compound  space group  case  functional  remark  result  expt.
Li2SiO3 (lithium metasilicate)  Cmc2_1  -  r²SCAN  -  cell parameter a 9.352 Å; length of lattice vector b 5.364 Å; c 4.664 Å  a = 9.394, b = 5.404, c = 4.649 Å (298 K, diffraction, on the paper's own axes)
monoclinic zirconium dioxide  P2_1/c  -  GGA-PBE  -  cell parameter a 5.192 Å; length of lattice vector b 5.245 Å; c 5.380 Å; theoretical density 5.668 g/cm³; mean nearest-neighbour (NN) spacing 2.095 Å; angle β between the conventional lattice vectors a and c 99.66 °  a = 5.145, b = 5.208 Å (monoclinic (baddeleyite), on the paper's own axes), density 5.68 g/cm³ (α, monoclinic, 293 K)
In3GaTe2Se2  P3m1  Pb_In defect (next to 1 In and 3 Se), 1 in 12  PBE+D3(BJ)  -  cell parameter a 4.134 Å; c 16.75 Å; doped-site bond distance d_avg, averaged over the 4 nearest neighbours 2.863 Å; ΔV_atom/V_atom 1.234 %  -
FePt2Ni  P4/mmm  Pd_Ni defect, 1 in 8  LDA  not the ground state  cell parameter a 3.787 Å; c 3.618 Å; doped-site bond distance d_avg, averaged over the 12 nearest neighbours 2.676 Å; ΔV_atom/V_atom 1.045 %  -
ZrTiSi2  -  slab model of the (100) surface, about 8 Å thick (on the ordered crystal's own axes)  GGA-PBE  -  cell parameter a 5.184 Å; length of lattice vector b 6.771 Å; mean nearest-neighbour (NN) spacing 2.506 Å; thickness d from the bottommost to the topmost atom 5.753 Å  -
CoNi2Si6  Immm  -  GGA-PBE  -  cell parameter a 3.823 Å; length of lattice vector b 5.382 Å; c 11.47 Å; theoretical density 4.854 g/cm³; mean nearest-neighbour (NN) spacing 2.325 Å; avg. distance from Si to its 4 NNs 2.338 Å  -
BaMn2As2  I4/mmm  La substituting for Ba, 1 in 5  GGA-PBEsol  -  cell parameter a 3.993 Å; c 12.81 Å; doped-site bond distance d_avg, averaged over the 20 nearest neighbours 3.637 Å; ΔV_atom/V_atom -2.900 %  -
Co3Ni2Si10  C2/m  -  r²SCAN  -  cell parameter a 6.521 Å; length of lattice vector b 3.765 Å; c 15.59 Å  -
Mg2Zn4S5Se  P3m1  Cl substituting for S (site 5 of 5), 1 in 15  GGA-PBE  -  cell parameter a 3.956 Å; c 19.61 Å; doped-site bond distance d_avg, averaged over the 4 nearest neighbours 2.669 Å; ΔV_atom/V_atom 2.177 %  -
Ni4AuCuSn2  R-3m  Fe_Ni defect (next to 1 Au, 3 Cu, 6 Ni and 4 Sn), 6.25% Fe  GGA-PBEsol  -  cell parameter a 4.230 Å; c 21.03 Å; doped-site bond distance d_avg, averaged over the 14 nearest neighbours 2.753 Å; ΔV_atom/V_atom 0.300 %  -
NbSi2 (niobium disilicide)  -  slab model of the (0001) surface, about 9 Å thick  GGA-PBEsol  -  cell parameter a 4.769 Å; length of lattice vector b 8.259 Å; mean nearest-neighbour (NN) spacing 2.565 Å; thickness d from the bottommost to the topmost atom 6.608 Å  -
Hf2S3Se  P3m1  under -1.5% of biaxial strain in the (0001) plane  PBE+D3(BJ)  -  cell parameter a 3.578 Å; c 11.74 Å  -
LaMn2Si2  I4/mmm  -  GGA-PBE  -  cell parameter a 4.012 Å; c 10.65 Å; theoretical density 5.909 g/cm³; mean nearest-neighbour (NN) spacing 2.539 Å; minimum interatomic distance 2.387 Å  a = 4.108, c = 10.685 Å (diffraction)
CoWP  Pnma  -  GGA-PBE  -  cell parameter a 5.786 Å; length of lattice vector b 3.757 Å; c 6.741 Å; theoretical density 12.41 g/cm³; mean nearest-neighbour (NN) spacing 2.250 Å; minimum interatomic distance 2.185 Å  -
Ge5Si  P3m1  -  r²SCAN  -  cell parameter a 3.964 Å; c 19.65 Å  -
NaBiS2 (sodium bismuth sulfide)  Fdd2  -  GGA-PBE  -  cell parameter a 8.130 Å; length of lattice vector b 11.80 Å; c 8.157 Å; theoretical density 5.027 g/cm³; mean nearest-neighbour (NN) spacing 2.720 Å; minimum interatomic distance 2.668 Å  -
Ga2PAs  Pm  Ge substituting for As (site 1 of 3), 1 in 6  r²SCAN  -  cell parameter a 6.845 Å; length of lattice vector b 3.894 Å; c 9.670 Å; doped-site bond distance d_avg, averaged over the 4 nearest neighbours 2.425 Å; ΔV_atom/V_atom 0.143 %  -
AlGa3P4  P-42m  Si_Ga defect (site 1 of 2), under +2.4% of biaxial strain in the (001) plane, 16.7% Si  GGA-PBEsol  -  cell parameter a 5.576 Å; c 5.234 Å; doped-site bond distance d_avg, averaged over the 4 nearest neighbours 2.324 Å; ΔV_atom/V_atom -1.596 %  -
YSc2InN4  I-4m2  -  GGA-PBE  -  cell parameter a 4.679 Å; c 9.336 Å  -
ZnSiO3  R32  B substituting for Si, 1 in 8  GGA-PBE  -  cell parameter a 4.938 Å; c 13.27 Å; doped-site bond distance d_avg, averaged over the 6 nearest neighbours 2.108 Å; ΔV_atom/V_atom 1.559 %  -
NaLiSb2Se4  Cm  Pb_Li defect, 1 in 4  GGA-PBEsol  -  cell parameter a 5.795 Å; length of lattice vector b 5.786 Å; c 11.80 Å; doped-site bond distance d_avg, averaged over the 6 nearest neighbours 3.006 Å; ΔV_atom/V_atom 2.109 %  -
WNb3  Pmmm  Re_Nb defect (site 2 of 3), under -0.8% of biaxial strain in the (100) plane ({110} on the underlying cubic axes), 1 in 24  GGA-PBEsol  -  cell parameter a 3.211 Å; length of lattice vector b 4.538 Å; c 4.599 Å; doped-site bond distance d_avg, averaged over the 8 nearest neighbours 2.761 Å; ΔV_atom/V_atom -0.536 %  -
tausonite (STO)  -  -  GGA-PBE  -  cell parameter a 3.942 Å; theoretical density 4.972 g/cm³; mean nearest-neighbour (NN) spacing 2.134 Å; avg. distance from Ti to its 6 NNs 1.971 Å  a = 3.9 Å (cubic perovskite, ceramic, 298 K, powder XRD), density 5110 kg/m³ (298 K)
WMoS4  P-6m2  -  PBE+D3(BJ)  -  cell parameter a 3.152 Å; c 12.12 Å; theoretical density 6.500 g/cm³; mean nearest-neighbour (NN) spacing 2.404 Å; avg. distance from W to its 6 NNs 2.407 Å  -